Calculations on BP (space group Fmm2) with GGA-PBE (remark: doubtful: the gap is so narrow that the bands may be crossed or inverted) yield a calculated bandgap of 0.08 eV. Measurements on BP (F-43m) find a band gap of 2.1 eV.
Calculations on MgTe3 (space group P-421m, #113) (-2% biaxial strain in the (001) plane) with revPBE yield a calculated bandgap of 0.51 eV.
With PBE+D3(BJ), we obtain for InB6P7 (space group Fmm2) a calculated bandgap of 0.00 eV.
With GGA-PBE, we obtain for Ge2Al2Te5 (space group P-3m1, #164) a calculated bandgap of 0.00 eV.